Simulation summary

[PBEsol] scheelite-type PbWO4 (I41/a): static dielectric constant ε0 = 21.9; vs experiment: static permittivity = 21.4 (ceramic, microwave frequency)
[revPBE] (0001)-oriented hcp Cu surface, t_film = 4.1 Å: calculated bandgap = 0.00 eV; vs experiment: bulk Cu (Fm-3m): band gap = 0 eV (a metal, no gap)
[PBEsol] Ga3Al2As2Sb3 (Cm) (remark: without LO-TO splitting): highest optical phonon frequency at Γ = 338 cm^-1
[r²SCAN+D3(BJ)] TaSTe (R3m), sheet, 1 layer: cleaving energy = 0.46 J m-2
[vdW-DF-cx] NbMoTe4 (P-6m2): near-Fermi-level density of states (DOS, window half-width ≈ 0.4 eV) = 0.473 states/eV per atom
[PBEsol] CoCu3Al2 (R-3m), (11-20) surface, 3.9 Å film: mean nearest-neighbour distance = 2.403 Å, extent of the slab's atomic coordinates along the surface normal = 2.364 Å, minimum nearest-neighbour distance = 2.379 Å
[PBE] (110)-oriented PtPd surface (I4_1/amd), t_film = 8.4 Å: mean nearest-neighbour distance = 2.699 Å, extent of the slab's atomic coordinates along the surface normal = 7.003 Å, minimum nearest-neighbour distance = 2.652 Å
[LDA] rutile VO2 (P42/mnm), (100) surface, 4.6 Å film (remark: doubtful): work function φ = 5.70 eV; vs experiment: VO2 (P21/c): work function = 4.81 eV
[PBEsol] Mg2AsI (P3m1), neutral I vacancy, 36-atom cell: mean radial shift ⟨Δr⟩ of the defect's first neighbours (negative if inward) = -0.021 Å, maximum host-atom displacement = 0.218 Å
[PBE] SnSi7Ge8 (P1), substitutional phosphorus impurity at the germanium site (P_Ge) (site 8 of 8), 1/16 substitution (remark: doubtful): substitution energy = 0.28 eV
[revPBE] CsLi2Cl3 (Cmcm), substitutional cadmium impurity at the lithium site (Cd_Li), 1/8 substitution: total spin magnetic moment of the cell = 1 μ_B, largest atomic spin magnetic moment = 0.538 μ_B
[LDA] W3MoSi8 (Cmmm): near-Fermi-level density of states (DOS, window half-width ≈ 0.4 eV) = 0.124 states/eV per atom
[PBEsol] (001)-oriented cubic CoGe surface, t_film = 7.0 Å: work function φ = 4.58 eV
[BLYP] MgZnO2 (P3m1), (11-20) surface, 9.8 Å film: calculated minimum direct energy gap = 2.228 eV; vs experiment: MgZnO2 (alloy, P63mc): band gap = 4.5 eV (film)
[PBE+D3(BJ)] (11-20)-oriented Ga3Al2P2As3 surface (R3m), t_film = 8.0 Å: ionization energy = 5.24 eV
[PBEsol] HfTaNb4N6 (Pm), neutral missing nitrogen atom (v_N) (next to 5 Nb and 1 Ta), 24 atoms per supercell: near-Fermi-level density of states (DOS, window half-width ≈ 0.4 eV) = 0.342 states/eV per atom
[PBEsol] YSc2AlN4 (Cm), substitutional oxygen impurity at the nitrogen site (O_N) (next to 1 Al, 4 Sc and 1 Y), 1/16 substitution: substitution energy = -2.95 eV
[PBE] (11-20)-oriented In2PAs surface (R3m), t_film = 6.4 Å: mean nearest-neighbour distance = 2.590 Å, extent of the slab's atomic coordinates along the surface normal = 4.899 Å, minimum nearest-neighbour distance = 2.543 Å
[PBE] Ge3Si3N8 (P-6), substitutional carbon impurity at the nitrogen site (C_N) (next to 3 Si), 1/16 substitution (remark: doubtful): total spin magnetic moment of the cell = 1 μ_B, largest atomic spin magnetic moment = 0.232 μ_B
[PBE] chalcopyrite MgSnAs2, substitutional gallium impurity at the tin site (Ga_Sn), 1/8 substitution: cell length a = 6.110 Å, cell parameter along the c axis = 12.08 Å, mean distance between the dopant and its 4 nearest neighbours = 2.502 Å, volume change per atom = -1.372 %
[PET-MAD-S 1.6 (machine-learned potential)] CaPd2As2 (I4/mmm), neutral arsenic-on-palladium antisite (As_Pd), 25-atom supercell, elemental reference states: E_form = 2.32 eV
[r²SCAN+D3(BJ)] CaHBr (P4/nmm), isolated sheet, 1L: ionization energy = 7.12 eV
[PBEsol] (110)-oriented TiMoN surface (Imma), t_film = 4.5 Å: near-Fermi-level density of states (DOS, window half-width ≈ 0.2 eV) = 0.975 states/eV per atom
[HSE06@PBE] (110)-oriented zinc-blende InP surface, t_film = 4.2 Å: ionization energy = 5.78 eV; vs experiment: ionisation energy = 5.68 eV (single crystal, (110) face, photoelectric threshold)